Crystal & Symmetry & measured & Functional & Remark & V/N [Å³/atom] \\
\hline
beryllonite (NaBePO4) & P21/c & volume 10.74 Å³/atom (diffraction) & revPBE & - & 11.6 \\
diopside (CaMgSi2O6) & C2/c & volume 10.97 Å³/atom (diffraction) & revTPSS & - & 11.1 \\
Sn2Ta2O7 & Fd-3m & volume 13.04 Å³/atom (diffraction) & r2SCAN+rVV10 & - & 13.5 \\
CaFe4Sb12 & Im-3 & - & PBE+U & - & 25.2 \\
orthorhombic ruthenium sesquisilicide & - & volume 13.45 Å³/atom (diffraction) & optB86b-vdW & - & 13.9 \\
Fe$_2$(SeO$_3$)$_3$ (ferric selenite) & P6$_3$/m, #176 & volume 14.04 Å³/atom (293 K, diffraction) & optB88-vdW & - & 14.2 \\
TbPO4 & I41/amd & volume 12.18 Å³/atom (diffraction) & SCAN & - & 11.9 \\
SrMg$_3$SiN$_4$ & I4$_1$/a, #88 & volume 12.40 Å³/atom (293 K, diffraction) & AM05 & - & 12.5 \\
PrAs & Fm-3m & volume 26.96 Å³/atom (diffraction) & DFT-HSE06 & - & 28.1 \\
alpha-ThC2 & C2/c & volume 14.69 Å³/atom (diffraction) & revPBE & - & 15.8 \\
CrB-type niobium monoboride & Cmcm, #63 & volume 11.39 Å³/atom (diffraction) & vdW-DF2 & - & 12.0 \\
B2 ZrCo & Pm-3m & volume 16.29 Å³/atom (diffraction) & vdW-DF3-opt2 & - & 15.7 \\
LiNO3 & R-3c & - & SCAN & - & 9.3 \\
MgCu2 & Fd-3m & volume 14.42 Å³/atom (diffraction) & RPBE & - & 15.1 \\
Sr2CuO2Cl2 & I4/mmm & volume 17.63 Å³/atom (diffraction) & HSE06+D3 & - & 16.9 \\
LaCu$_2$ & P6/mmm, #191 & volume 20.81 Å³/atom (diffraction) & vdW-DF2 & - & 22.9 \\
hexagonal cadmium sulfide & - & volume 25.12 Å³/atom (diffraction) & AM05 & - & 24.9 \\
orthopyroxene-type manganese metagermanate & - & volume 12.20 Å³/atom (diffraction) & PBE+U & - & 12.9 \\
NbBr$_5$ (niobium pentabromide) & P-1, #2 & volume 30.28 Å³/atom (215 K, diffraction) & B3LYP & it relaxed far from the starting structure & 121.7 \\
β-NaFeO2-type lithium thiogallate & - & volume 19.90 Å³/atom (diffraction) & DFT-HSE06 & - & 20.2 \\
B1 strontium sulfide & - & volume 27.26 Å³/atom (diffraction) & DFT-r2SCAN & - & 27.6 \\
Bi2Ga4O9 & Pbam & volume 11.52 Å³/atom (293 K, diffraction) & r2SCANh & - & 12.9 \\
Ag2MoI4O14 & C2/c & volume 14.80 Å³/atom (293 K, diffraction) & rVV10 & - & 14.9 \\
Zn2MoO4(TeO3) & P21 & volume 14.14 Å³/atom (293 K, diffraction) & PBE0 & - & 14.6 \\